crystal, symmetry, case, functional, result, lab value
Sn3Ge4Si5, Pm, "B substituting for Si (site 3 of 5), 1 in 10", r2SCAN, unit-cell edge length a 7.012 angstrom; b lattice parameter 4.038 angstrom; lattice constant c 9.999 angstrom; average of the 4 shortest interatomic distances from the doping site 2.168 angstrom; relative change in mean atomic volume -3.418 %, -
Ruddlesden-Popper Sr2TiO4, I4/mmm, -, r2SCAN, unit-cell edge length a 3.889 angstrom; lattice constant c 12.59 angstrom, "a = 3.88, c = 12.6 Å (K2NiF4 type, X-ray diffraction)"
K4MgCdSn2, P-6m2, "Ba substituting for K (next to 4 K, 3 Mg and 4 Sn), 1 in 16", r2SCAN, unit-cell edge length a 5.272 angstrom; lattice constant c 12.03 angstrom; average of the 11 shortest interatomic distances from the doping site 3.738 angstrom; relative change in mean atomic volume 0.076 %, -
Mg4Cu2Zn, #166, -, r2SCAN, unit-cell edge length a 4.475 angstrom; lattice constant c 21.19 angstrom; ρ 3.928 g/cm³; average nearest-neighbor distance 2.670 angstrom; shortest interatomic distance 2.639 angstrom, -
Mg4AlSn, #123, -, r2SCAN, unit-cell edge length a 4.710 angstrom; lattice constant c 6.740 angstrom; ρ 2.698 g/cm³; average nearest-neighbor distance 2.876 angstrom; shortest interatomic distance 2.866 angstrom, -
SrPd3P, #12, "gold at the palladium position (12-fold site), 1 out of 18", r2SCAN, unit-cell edge length a 8.420 angstrom; b lattice parameter 8.402 angstrom; lattice constant c 5.292 angstrom; average of the 2 shortest interatomic distances from the doping site 2.440 angstrom; relative change in mean atomic volume 0.815 %, -
K4Cu2AsSb, #38, "tellurium at the arsenic position, 1 out of 4", r2SCAN, unit-cell edge length a 6.199 angstrom; b lattice parameter 10.32 angstrom; lattice constant c 7.702 angstrom; average of the 2 shortest interatomic distances from the doping site 2.597 angstrom; relative change in mean atomic volume 1.991 %, -
BaFe2Al9, P6/mmm, "Mn substituting for Fe, 1 in 4", r2SCAN, unit-cell edge length a 8.005 angstrom; lattice constant c 3.951 angstrom; average of the 9 shortest interatomic distances from the doping site 2.509 angstrom; relative change in mean atomic volume 1.676 %, -
In3GaAs2Sb2, #38, -, r2SCAN, unit-cell edge length a 4.395 angstrom; b lattice parameter 8.836 angstrom; lattice constant c 12.48 angstrom; ρ 5.535 g/cm³; average nearest-neighbor distance 2.633 angstrom; average bond length from As to its 4 closest atoms 2.642 angstrom, -
In7GaP7As, #6, -, r2SCAN, unit-cell edge length a 7.192 angstrom; b lattice parameter 4.142 angstrom; lattice constant c 13.62 angstrom, -
YbAgSe2, #19, -, r2SCAN, unit-cell edge length a 4.233 angstrom; b lattice parameter 6.697 angstrom; lattice constant c 13.76 angstrom, -
Mg2TiSiN4, #31, -, r2SCAN, unit-cell edge length a 6.383 angstrom; b lattice parameter 5.695 angstrom; lattice constant c 5.048 angstrom, -
CaGa3Al, #107, -, r2SCAN, unit-cell edge length a 4.343 angstrom; lattice constant c 10.70 angstrom, -
La2Ir2Cu, #12, -, r2SCAN, unit-cell edge length a 9.555 angstrom; b lattice parameter 5.817 angstrom; lattice constant c 4.312 angstrom, -
Ca2Pd2Ga, #15, -, r2SCAN, unit-cell edge length a 9.887 angstrom; b lattice parameter 5.689 angstrom; lattice constant c 7.782 angstrom; ρ 5.649 g/cm³; average nearest-neighbor distance 2.732 angstrom; lattice parameter β (conventional cell) 103.0 degrees, -
Mg4In3, #176, -, r2SCAN, unit-cell edge length a 8.368 angstrom; lattice constant c 5.305 angstrom, -
Ni3Sn, P63/mmc, "Be substituting for Sn, 1 in 6", r2SCAN, unit-cell edge length a 5.187 angstrom; lattice constant c 4.163 angstrom; average of the 12 shortest interatomic distances from the doping site 2.514 angstrom; relative change in mean atomic volume -3.276 %, -
BaPt3As, C2/c, -, r2SCAN, unit-cell edge length a 6.398 angstrom; b lattice parameter 10.76 angstrom; lattice constant c 5.921 angstrom, -
AuHgS, #12, -, r2SCAN, unit-cell edge length a 6.461 angstrom; b lattice parameter 7.012 angstrom; lattice constant c 7.309 angstrom; ρ 9.529 g/cm³; average nearest-neighbor distance 2.363 angstrom; lattice parameter β (conventional cell) 115.3 degrees, -
Fe3Ge, Fm-3m, -, PBEsol, unit-cell edge length a 5.656 angstrom; ρ 8.816 g/cm³; average nearest-neighbor distance 2.449 angstrom; shortest interatomic distance 2.449 angstrom, "Fe3Ge (Fm-3m): a = 5.77 Å (nanostructure, HAADF-STEM)"
TiMo3Al12, #8, -, r2SCAN, unit-cell edge length a 16.54 angstrom; b lattice parameter 3.585 angstrom; lattice constant c 8.401 angstrom, -
IrRh6Zn, #123, "ruthenium at the rhodium position (next to 4 Ir and 8 Rh), 1 out of 24", r2SCAN, unit-cell edge length a 3.801 angstrom; lattice constant c 7.613 angstrom; average of the 12 shortest interatomic distances from the doping site 2.668 angstrom; relative change in mean atomic volume 0.000 %, -
V4AgGaC2, #187, -, r2SCAN, unit-cell edge length a 2.915 angstrom; lattice constant c 13.19 angstrom; ρ 6.935 g/cm³; average nearest-neighbor distance 2.194 angstrom; shortest interatomic distance 1.989 angstrom, -
CuIn2Sb2, #14, -, r2SCAN, unit-cell edge length a 6.761 angstrom; b lattice parameter 6.338 angstrom; lattice constant c 6.292 angstrom; ρ 7.310 g/cm³; average nearest-neighbor distance 2.689 angstrom; lattice parameter β (conventional cell) 115.3 degrees, -
FrK2As, #225, "cesium at the potassium position, 1 out of 16", r2SCAN, unit-cell edge length a 8.419 angstrom; average of the 8 shortest interatomic distances from the doping site 3.745 angstrom; relative change in mean atomic volume 1.596 %, -
W2SSe3, #156, -, r²SCAN+rVV10, unit-cell edge length a 3.266 angstrom; lattice constant c 25.97 angstrom, -
Ca2RuNiGe2, #115, "iron at the ruthenium position, 1 out of 4", r2SCAN, unit-cell edge length a 4.141 angstrom; lattice constant c 6.850 angstrom; average of the 4 shortest interatomic distances from the doping site 2.435 angstrom; relative change in mean atomic volume 0.074 %, -
LaRhSi2, C2/c, "Y substituting for La, 1 in 8", r2SCAN, unit-cell edge length a 4.320 angstrom; b lattice parameter 16.91 angstrom; lattice constant c 4.190 angstrom; average of the 15 shortest interatomic distances from the doping site 3.233 angstrom; relative change in mean atomic volume -1.071 %, -
IrCo2Ga, #216, "manganese at the cobalt position (next to 4 Co and 4 Ir), 6.25% Mn doping", PBEsol, unit-cell edge length a 5.813 angstrom; average of the 8 shortest interatomic distances from the doping site 2.535 angstrom; relative change in mean atomic volume 0.278 %, -
HfZr12Al3, P4/mmm, -, r2SCAN, unit-cell edge length a 4.416 angstrom; lattice constant c 17.71 angstrom, -
TaNb2Al, #123, "manganese at the tantalum position, 1 out of 8", r2SCAN, unit-cell edge length a 3.373 angstrom; lattice constant c 6.050 angstrom; average of the 14 shortest interatomic distances from the doping site 2.987 angstrom; relative change in mean atomic volume -1.255 %, -
CsRb2Ag3Bi2, #166, -, r2SCAN, unit-cell edge length a 6.520 angstrom; lattice constant c 23.54 angstrom, -